DFT results

crystal & symmetry & functional & remark & volume [Å³/atom] & experiment \\
\hline
ZrTi2N3 & P-3m1, #164 & PET-OMAD-S (machine-learned potential) & - & 10.1 & - \\
HfZrO4 & I-4m2 & vdW-DF-cx & - & 14.2 & - \\
AuAg & R-3m & PET-OMat-S (machine-learned potential) & - & 17.8 & - \\
zinc-blende InSb & F-43m & r²SCAN+rVV10 & - & 34.8 & volume 33.98 Å³/atom (diffraction) \\
tetragonal TlInSe2 & I4/mcm & GGA-PBEsol & - & 27.2 & volume 27.77 Å³/atom (diffraction) \\
PdZnAl4 & R-3m, #166 & PET-MAD-S 1.6 (machine-learned potential) & - & 17.3 & - \\
LiCd3 & Pm-3m, #221 & GGA-PBE & doubtful & 20.8 & - \\
CdMg2ZnTe4 & Pm & r²SCAN+D3(BJ) & - & 32.2 & - \\
gallium monosulfide & R3m, #160 & PET-OMAD-S+D3(BJ) (machine-learned potential) & - & 20.2 & GaS (P63/mmc): volume 21.57 Å³/atom (diffraction) \\
Mg3CdZn2O6 & Cm, #8 & GGA-PBEsol & - & 12.5 & - \\
BiIn2SbTe6 & Cm, #8 & PBE+D3(BJ) & - & 31.4 & - \\
ordered InGa0.5Al0.5O3 & R3, #146 & GGA-PBEsol & - & 10.6 & - \\